Calculated properties

formula, space group, system, lab value, functional, remark, result
orthorhombic BiCrO3, -, "(100) slab, atoms: as cut, against: GaAs", -, r2SCAN+U+rVV10, -, semilocal ionisation energy 6.51 eV; semilocal electron affinity 4.08 eV; barrier for electrons from GaAs without a hybrid 0.01 eV; barrier for holes from GaAs without a hybrid 1.38 eV; limiting barrier from GaAs without a hybrid 0.01 eV
RuIr2, P-3m1, -, -, "a learned potential, on slabs that it relaxed and DFT didn't", -, "mean surface energy of the equilibrium shape, from slabs that a learned potential relaxed and DFT didn't 3.16 J/m²; share of the equilibrium shape on its main form of face, from slabs that a learned potential relaxed and DFT didn't 49 %; flatness of the equilibrium shape, from slabs that a learned potential relaxed and DFT didn't 1.113; elongation of the equilibrium shape, from slabs that a learned potential relaxed and DFT didn't 1; sphericity of the equilibrium shape, from slabs that a learned potential relaxed and DFT didn't 0.91"
Na2VO3, C2/m, -, -, hybrid DFT (HSE06), -, calculated band gap 2.97 eV
ordered ZnTe0.875Se0.125, "P-42m, tetragonal", -, -, hybrid DFT (HSE06), -, calculated band gap 2.22 eV
K16Na16ThO3(TeO3)15, P3, no spin, -, DFT (r2SCAN), -, density 3.76 g/cm³; cohesive energy 3.81 eV/atom
pyrite-type NiP2, -, "(201) slab, without spin polarization", -, DFT (r2SCAN), -, surface energy 1.50 J/m2
Ag7AuNb4O24Ta4, "I4mm, tetragonal", -, -, hybrid DFT (HSE06), -, calculated band gap 2.81 eV
Al3OY6, "Cmc21, orthorhombic", -, -, DFT (r2SCAN), -, density 4.09 g/cm³; energy above competing phases 87 meV/atom; cohesive energy 4.69 eV/atom; states at Fermi level 0.68 per eV per atom
In3Ni2Y3, "P-62m, hexagonal", "(21-30) slab, without spin polarization", -, DFT (r2SCAN), -, surface energy 1.23 J/m2
Ca2In, "Pnma, orthorhombic", (100) slab, -, r2SCAN+rVV10, -, surface energy 0.73 J/m2
β-BiCsS2, -, -, -, HSE06 with spin-orbit coupling, -, excess of the least direct gap over the band gap by HSE06 with spin-orbit coupling 0.18 eV; narrowing of HSE06's band gap by spin-orbit coupling 0.25 eV
alumotantite (AlO4Ta), -, "ion: H, by: interstitial, directions: 3", -, a learned potential (on structures that it relaxed and DFT didn't), -, "migration barrier for interstitial H in all three directions, by a learned potential 1.567 eV"
NaCl-type MgTe, -, (311) slab, -, DFT (r2SCAN), perhaps lowered by a distortion, surface energy 0.39 J/m2
Au4Rh, "I4/m, tetragonal", (110) slab, -, r2SCAN+rVV10, -, surface energy 1.67 J/m2
PdTi2W, "Fm-3m, cubic", -, -, DFT (r2SCAN), -, energy of formation -0.27 eV/atom
As4CdGe2Zn, "I-4, tetragonal", -, -, r2SCAN+rVV10, -, energy of formation -0.16 eV/atom
parakeldyshite (Na2O7Si2Zr), -, -, "formation enthalpy = -865.93 kcal/mol, or -3.1292 eV/atom (298 K)", DFT (r2SCAN), -, energy of formation -3.01 eV/atom
B2Ni2Zr, "I4/mmm, tetragonal", -, -, DFT (r2SCAN), -, energy of formation -0.66 eV/atom
InNa3O3, "P-1, triclinic", -, -, DFT (r2SCAN), -, density 3.62 g/cm³; energy above competing phases 57 meV/atom; cohesive energy 3.62 eV/atom
AgAs3Sn2, "Cc, monoclinic", (010) slab, -, RPBE, "on (010), O next to Sn, H to As", barrier to splitting gaseous H2O in RPBE 0.52 eV; barrier to splitting adsorbed H2O in RPBE 0.86 eV; transition-state energy for splitting H2O in RPBE 0.52 eV; energy of H2O's fragments side by side in RPBE -0.39 eV
Bi2GeTe4, "R3m, rhombohedral", -, "Bi2GeTe4 (alloy, R-3m): band gap = 0.18 eV (10 K, photon-energy-dependent ARPES)", hybrid DFT (HSE06), without spin-orbit coupling, calculated band gap 0.60 eV
AsAuPtS2, "Cmc21, orthorhombic", -, -, DFT (r2SCAN), -, calculated band gap 0.10 eV
Sr2CrReO6, Fm-3m, -, -, DFT (r2SCAN), -, volume 11.9 Å³/atom
FNb16, "P4/mmm, tetragonal", without spin polarization, -, DFT (r2SCAN), -, energy of formation -0.13 eV/atom